First-principles data

crystal  space group  system  experiment  functional  result
chromia  R-3c, No. 167  -  volume 9.64 Å³/atom (298 K, diffraction)  r2SCAN meta-GGA  volume 9.6 Å³ per atom
InCsAs<sub>4</sub>  C2, No. 5  temperature: 300  -  Boltzmann equation in r²SCAN+rVV10  mean lattice thermal conductivity at 300 K by the Boltzmann equation in r2SCAN 1.36 W/(m K); lattice thermal conductivity in its worst direction at 300 K by the Boltzmann equation in r2SCAN 0.56 W/(m K); ratio of the best direction's lattice thermal conductivity to the worst's at 300 K by the Boltzmann equation in r2SCAN 3.71; mean width of the phonons, as a share of their frequency, at 300 K by the Boltzmann equation in r2SCAN 1.70 %; share of the lattice thermal conductivity that is tunnelling between modes at 300 K by the Boltzmann equation in r2SCAN 3.32 %